First-principles data

DFT-r2SCAN run on rhombohedral BaPdCuGa [R3m, rhombohedral], -1.5% biaxial strain in the (0001) plane finished: lowest zone-center optical phonon frequency (negative if imaginary) = 49.57 1/cm
DFT-HSE06 run on orthorhombic Mg2GaSi [Amm2, orthorhombic], -1.5% uniaxial strain along [100] finished: mean density of states in a window of roughly ±0.2 eV centred on E_F = 0.155 states/eV per atom, average band velocity magnitude at E_F = 10.49 10⁵ m/s, strain energy = 1.617 meV per atom, uniaxial tensile stress (negative in compression) = -1.885 GPa
DFT-HSE06 run on tetragonal KMg2GaO4 [I-42m, tetragonal] finished: density = 3.494 g/cc, avg. NN distance r_NN = 1.979 angstrom, lattice parameter a = 5.161 angstrom, unit-cell parameter c = 7.903 angstrom, average K-site bond length (4 nearest neighbors) = 2.491 angstrom
DFT-r2SCAN run on tetragonal Zr5Ag [P4/mmm, tetragonal] finished: mean density of states in a window of roughly ±0.2 eV centred on E_F = 1.052 states/eV per atom, isotropically averaged Drude plasma energy = 3.739 eV, in-plane Drude plasma frequency = 4.139 eV, Drude plasma energy ħω_p along the c axis = 2.770 eV, ρ_0λ averaged over transport directions = 12.84 10⁻¹⁶ Ω m², bulk resistivity × MFP, basal plane = 10.25 10⁻¹⁶ Ω m²
DFT-r2SCAN run on tetragonal W2AlSi3 [P4mm, tetragonal] finished: phonon-limited in-plane resistivity ρ_ab at 300 K = 18.71 μΩ cm, phonon-limited resistivity along the c axis at 300 K = 56.13 μΩ cm, electron-phonon interaction constant lambda = 0.271, mean free path of electrons at 300 K = 8.275 nm
DFT-PBEsol run on SrSnSO6 [P312] finished: Voigt–Reuss–Hill shear modulus = 51.37 GPa, VRH Young's modulus = 133.6 GPa, elastic stiffness c11 = 250.3 GPa, elastic stiffness c12 = 126.2 GPa, elastic stiffness c13 = 53.73 GPa
DFT-PBEsol run on tetragonal CaC4Se4 [I4_1/amd, tetragonal] finished: volume per atom = 26.7 Å³ per atom
DFT-PBEsol run on tetragonal SrRhNiGa2 [I-4m2, tetragonal] finished: incompressibility = 80 GPa
DFT (LDA) run on hexagonal gallium(II) telluride [P6_3/mmc, hexagonal], +2.4% uniaxial strain along [1-100] finished: volume per atom = 29.6 Å³ per atom [expt.: unstrained GaTe (C2/m): volume 29.94 Å³/atom (diffraction)]
DFT-r2SCAN run on orthorhombic TeO2 (tellurium(IV) oxide) [Fdd2, orthorhombic], +3% biaxial strain in the (001) plane finished: strain energy = 9.818 meV per atom, half-trace of the in-plane stress tensor (compression negative) = 3.155 GPa
TM run on Nb4B2SnS [P-6m2] finished: mean density of states in a window of roughly ±0.2 eV centred on E_F = 0.406 states/eV per atom
r2SCAN+SOC run on CuAuSn [I4/mmm], +3% uniaxial strain along [110] finished: mean density of states in a window of roughly ±0.2 eV centred on E_F = 0.293 states/eV per atom, strain energy = 3.619 meV per atom, uniaxial tensile stress (negative in compression) = 1.751 GPa
DFT-PBEsol run on Sr3CaN2F2 [R-3m] finished: lowest zone-center optical phonon frequency (negative if imaginary) = -76.62 1/cm, average electronic part of the relative permittivity = 4.689, mean long-wavelength refractive index = 2.165
r2SCAN+rVV10 run on ZrPd2O6 [P-31m] finished: E_f = -1.56 eV atom⁻¹
DFT-r2SCAN run on trigonal Mg2Hg3Zn3Te8 [P3m1, trigonal] finished: volume per atom = 32.5 Å³ per atom
PET-OMAD-S (machine-learned potential) run on tetragonal YRh4CuGa2 [P4/mmm, tetragonal] finished: incompressibility = 172 GPa